- orthorhombic RuB2, -2.4% uniaxial deformation along [100]: DFT-PBEsol min. optical phonon freq. at Γ (imag. as negative) 143.6 cm-1
- CuPt-ordered In0.5Al0.5P, (0001) biaxial strain, ε = -1.5%: DFT-PBE computed E_g 1.2 eV; vs measured: In0.5Al0.5P (alloy, F-43m): smallest direct gap = 2.69 eV (film, 5 K)
- monoclinic Pb2P2S7 in C2, no. 5, +1% [001] uniaxial strain, lateral dimensions fixed: DFT-PBEsol avg. NN distance r_NN 2.186 Å, shortest P–neighbor distance in the first coordination shell 1.996 Å, maximum first-shell bond length around phosphorus 2.155 Å
- tetragonal Sr2CuO4 in I4/mmm, no. 139, -3% uniaxial deformation along [001]: vdW-DF (remark: doubtful) density of states N(E) averaged over approximately E_F ± 0.2 eV 0.565 states/eV per atom
- rhombohedral ordered LiTa0.5Nb0.5O3 in R-3, no. 148, shear strain of +4.5% between the [11-20] and [1-100] directions: DFT-PBE avg. NN distance r_NN 1.987 Å, shortest Li–neighbor distance in the first coordination shell 1.993 Å, maximum first-shell bond length around lithium 2.041 Å
- Co2SiGe in Pmc21: DFT-PBE maximum first-shell bond length around germanium 2.681 Å
- wurtzite AlN in P63mc: HSE06@PBE computed E_g 5.5 eV; vs measured: band gap = 6.2 eV (2H, direct)
- tetragonal CdSn3O4 in P4mm, no. 99, lattice parameters set to ZnSn3O4 values: rev-vdW-DF2 computed E_g 0.2 eV